Simulation summary

We ran DFT-r2SCAN on La2Zr2O7 (Fd-3m) and found that its formation energy is -3.80 eV per atom. Experiment gives it a formation enthalpy of -4102 kJ/mol (powder, 298 K, high-temperature oxide melt drop solution calorimetry).

We ran DFT-r2SCAN on Ti2CN (I4_1/amd) and found that its formation energy is -1.51 eV per atom.

When Ti4H7 (P-43m) is calculated with DFT-PBE, the formation energy is -0.47 eV per atom.

When LaFe3Al (P4/nmm) is calculated with DFT-PBE, the formation energy is -0.08 eV per atom.